Crystal & Space group & System & Functional & Remark & Result & expt. \\
\hline
AlGa₅N₆ & R3, rhombohedral & under uniaxial strain of +1.6% in the [0001] direction & PBE & - & volume 12 Å³/atom & - \\
t-tellurium & - & - & LDA & without LO-TO splitting & top zone-centre optical mode 126 cm^-1 & highest zone-centre phonon = 141.1 cm⁻¹ (hexagonal (trigonal) tellurium, Raman) \\
PbSiGe₂ & R3m, rhombohedral & under uniaxial strain of -3% in the [11̄00] direction & PW91 & - & volume 28 Å³/atom & - \\
Fe₄Li₃KF₁₂ & Pm, monoclinic & - & PBE+U & - & magnetic moment 0.0 μB/atom & - \\
TaCuS₃ & Pnma, orthorhombic & (001) biaxial strain, ε = -1% & PBEsol & doubtful: the gap is so narrow that the bands may be inverted & harmonic average of the effective mass of holes over crystal directions 1.319 m₀ & - \\
WTiN₂ & R3̄m, rhombohedral & using the TiNbN₂ cell parameters & LDA & - & average DOS within approximately ±0.2 eV of the Fermi level 0.568 states/eV per atom; mean Fermi speed 5.810 10⁵ m/s & - \\
SnPb2Si3Ge6 & P31m & - & MS2 & - & volume 26 Å³/atom & - \\
Al₆Cu₂Ir & P2/m, monoclinic & - & PET-OMAD-S (machine-learned potential) & without LO-TO splitting & top zone-centre optical mode 394 cm^-1 & - \\
GaSrGeH & P3m1, trigonal & - & PBE & - & lattice parameter a 4.262 Å; c-axis lattice parameter 5.029 Å; density 4.848 g cm⁻³ & - \\
GeSi₄C₄Sn & R3m, rhombohedral & (0001) biaxial strain, ε = +1.6% & PBE & - & lattice parameter a 3.349 Å; c-axis lattice parameter 42.21 Å; density 4.274 g cm⁻³; mean nearest-neighbour (NN) spacing 1.975 Å; minimum first-shell distance around Si 1.851 Å; longest center-to-vertex distance in the Si coordination polyhedron 2.021 Å & - \\
Al₂GaInSc₂N₆ & C2, monoclinic & C2 chemical order, 71% hetero-pairs & PET-OMat-S (machine-learned potential) & - & volume 11 Å³/atom & - \\
MoW₂S₃Se₃ & - & freestanding sheet, +3.6% in-plane uniaxial strain perpendicular to the shortest lattice vector & r²SCAN & doubtful & electron affinity 4.1 eV & - \\